Formula & Symmetry & System & Theory & Result & measured \\
\hline
cubic Hf$_{2}$ReOs & Fm$\bar{3}$m, no. 225 & - & r2SCAN meta-GGA & formation energy -0.6 eV/atom & - \\
orthorhombic Zr$_{3}$Fe$_{4}$Si$_{4}$ & Immm, no. 71 & - & r2SCAN meta-GGA & magnetic moment per atom 0.0 μB/atom & - \\
cubic MnGe & P2$_{1}$3, no. 198 & - & r2SCAN meta-GGA & energy gain of the most stable spin configuration, collinear or otherwise, over ferromagnetic alignment 19 meV per magnetic atom & - \\
monoclinic Nb$_{3}$SeS$_{3}$ & P2$_{1}$/m, no. 11 & - & r2SCAN meta-GGA & formation energy -1.2 eV/atom & - \\
tetragonal TiTe$_{4}$(210) surface & P4/mcc, no. 124 & - & r2SCAN meta-GGA & surface energy per unit area 0.2 J m-2 & - \\
Y2AlGe3 & Pnma & - & r2SCAN meta-GGA & volume 21 Å3/atom & - \\
monoclinic Cd$_{2}$Si$_{2}$As$_{3}$P & C2, no. 5 & $\mathrm{H_{i}}$ & the study of a defect (r2SCAN, against HSE06's band edges) & energy of formation of the defect with the Fermi energy at the gap centre, in the growth limit that favours it 1.59 eV & - \\
TaNb4Sb4 & I4/m & - & r2SCAN meta-GGA & mass per unit volume 8.98 g/cm³; decomposition energy (negative if stable) -19 meV/atom; E$_{coh}$ 5.23 eV/atom; total DOS at the Fermi energy 0.43 per eV per atom & - \\
monoclinic Tl$_{2}$Hg$_{3}$Te$_{4}$ & C2/c, no. 15 & - & r2SCAN+rVV10 & formation energy -0.2 eV/atom & - \\
Hf6OsBi2 & P-62m & - & r2SCAN meta-GGA & magnetic moment per atom 0.0 μB/atom & - \\
thiospinel MnSc$_{2}$S$_{4}$ & - & - & r2SCAN meta-GGA & bulk elastic modulus 76 GPa & - \\
orthorhombic HfZrN(011) surface & Pmn2$_{1}$, no. 31 & - & r2SCAN meta-GGA & adsorption energy of intact H$_{2}$O (r²SCAN) -1.15 eV & - \\
tetragonal LaTh$_{4}$N$_{5}$ & I4/m, no. 87 & - & r2SCAN+rVV10 & mass per unit volume 10.89 g/cm³; decomposition energy (negative if stable) 10 meV/atom; E$_{coh}$ 7.14 eV/atom; total DOS at the Fermi energy 0.41 per eV per atom & - \\
tetragonal ErZn$_{12}$ & I4/mmm, no. 139 & - & r2SCAN meta-GGA & volume 15 Å3/atom & volume 15.65 Å³/atom (diffraction) \\
orthorhombic MgRu$_{5}$Ga$_{6}$(112) surface & Immm, no. 71 & - & r2SCAN meta-GGA & surface energy per unit area 1.6 J m-2 & - \\
Ni6InTe2 & I4mm & - & DFT-LDA & shear modulus μ 55 GPa; Young modulus 146 GPa & - \\